Simulation summary

Q: What does PBEsol give for Nb$_3$VC$_2$N$_2$ (space group Pmm2)?
A: The theoretical band gap is 0.00 eV.

Task: estimate the MACE-MPA-0 (machine-learned potential) result for Mg$_2$NbAg$_3$ (space group P4/mmm).
Answer: lowest optical-branch frequency at the BZ center (negative for an imaginary mode) 59.64 cm-1

Task: estimate the r²SCAN result for Rb2GeCl5Br (space group I4mm).
Answer: effective mass of electrons 0.52 m_e

Task: estimate the r²SCAN result for CaPtSiGe$_2$ (space group I4mm).
Answer: ρλ product along [001] 17.90 10⁻¹⁶ Ω m²

Task: estimate the r²SCAN result for Ti3Si (space group Pmmn).
Answer: electron-phonon coupling strength λ 0.418 and electronic mean free path at T = 300 K 3.293 nm

Q: What does r²SCAN give for Li2MgZnN2 (space group R3m) (+4.5% shear strain between [11-20] and [1-100])?
A: The static dielectric constant κ is 12.2.

Q: What does r²SCAN give for Pb$_4$GeS$_4$Se (space group R3m)?
A: The formation enthalpy is -0.57 eV atom⁻¹.

Q: What does rMS-RPBEl give for ordered RbLiCdSe$_{1.5}$S$_{0.5}$ (space group C2)?
A: The ΔE$_{mix}$ vs. I-4m2 RbLiCdS$_2$ and I-4m2 RbLiCdSe$_2$ is 1.931 meV atom⁻¹.

Task: estimate the PBEsol result for YAsTe (space group P4/nmm) (at 4.5 GPa).
Answer: average DOS within approximately ±0.2 eV of the Fermi level 0.339 states/eV per atom

Q: What does PBEsol give for Y2AlInO6 (space group Cm)?
A: The effective mass of electrons is 0.44 m_e.

Q: What does r²SCAN give for RuB (space group Immm)?
A: The electrical resistivity at 300 K is 6.7 micro-ohm cm.

Task: estimate the PBEsol result for corundum divanadium trioxide (space group R-3c) (-2% biaxial strain in the (11-20) plane) (remark: without LO-TO splitting).
Answer: highest Γ-point phonon frequency 660 cm-1

Q: What does OFR2 give for RuRh5 (space group Cmmm)?
A: The average DOS within approximately ±0.2 eV of the Fermi level is 1.130 states/eV per atom.

Q: What does HSE06 give for Ti2TaNbRu4 (space group P4/mmm)?
A: The theoretical band gap is 0.00 eV.

Task: estimate the r2SCAN+D3(BJ)-ATM result for LaAgOSe (space group P4/nmm) (+2% uniaxial strain along [001], other dimensions held).
Answer: static dielectric constant κ 22.3

Q: What does LDA give for SrCuSi (space group P63/mmc)?
A: The average DOS within approximately ±0.2 eV of the Fermi level is 0.690 states/eV per atom.

Task: estimate the LDA (VWN) result for MnNi$_3$Ga$_2$ (space group P-3m1) (+1.5% biaxial strain in the (0001) plane).
Answer: magnetic moment 0.65 μ_B/atom

Task: estimate the r²SCAN result for In3AlN3As (space group Cm) (on the lattice of Ga3AlN3As) (remark: without LO-TO splitting).
Answer: highest Γ-point phonon frequency 887 cm-1

Q: What does PET-OMAD-S (machine-learned potential) give for TiHf$_2$CN$_2$ (space group I4mm)?
A: The formation enthalpy is -1.64 eV atom⁻¹.

Task: estimate the LDA result for SrWO$_4$ (strontium tungsten oxide) (space group P2/c).
Answer: theoretical direct gap E$_g$,dir 3.419 eV

Task: estimate the HSE12s+SOC result for PdNiGe (space group P4/nmm).
Answer: theoretical band gap 0.00 eV

Experimentally, unstrained Al5C3N (alloy, P63/mmc) has a band gap of 2.2 eV.
Q: What does HSE12s give for Al5C3N (space group P63mc) (+3% biaxial strain in the (10-10) plane, other dimensions held)?
A: The theoretical band gap is 1.42 eV.

Q: What does MGGAC give for VNbCN (space group R-3m)?
A: The average DOS within approximately ±0.2 eV of the Fermi level is 0.416 states/eV per atom.

Q: What does r2SCAN+D3(BJ) give for Mg$_4$SO$_3$ (space group Amm2)?
A: The effective mass of electrons is 0.34 m_e.

Q: What does r2SCAN+D3(BJ) give for TaVO$_5$ (space group P-1)?
A: The ΔE$_{mix}$ vs. C2/c Ta$_2$O$_5$ and C2/c V$_2$O$_5$ is 22.29 meV atom⁻¹.

Task: estimate the PBEsol result for SnSi$_2$Ge$_3$ (space group Cm).
Answer: formation enthalpy 0.05 eV atom⁻¹

Task: estimate the r²SCAN result for Ba2As (space group Fm-3m) (remark: doubtful: two programs disagree under PBEsol).
Answer: electron-phonon coupling strength λ 0.316

Q: What does PBEsol+DMFT give for pyrite palladium diselenide (at 8 GPa)?
A: The largest screened d-shell local moment in the paramagnetic phase is 0.057 Bohr magnetons, the largest instantaneous d-shell moment m$_{inst}$ is 0.892 Bohr magnetons and the quasiparticle mass enhancement is 1.061.

Q: What does MS-B86bl give for ordered Hf$_{0.5}$Ti$_{1.5}$Zr$_2$N (space group Fmmm)?
A: The theoretical band gap is 0.00 eV.

As measured, unstrained SiC (15R, R3m) has a highest zone-centre phonon of 965 cm⁻¹ (Raman).
Q: What does MACE-MPA-0 (machine-learned potential) give for 15R-carborundum (space group R3m) (+1.6% biaxial strain in the (11-20) plane) (remark: without LO-TO splitting)?
A: The highest Γ-point phonon frequency is 830 cm-1.

Q: What does r²SCAN give for AlIn$_2$N$_3$ (space group Imm2)?
A: The volume is 13.7 Å^3/atom.

Q: What does rVV10 give for KSnFI$_2$ (space group P2$_1$/m) (+3% biaxial strain in the (001) plane)?
A: The volume is 32.8 Å^3/atom.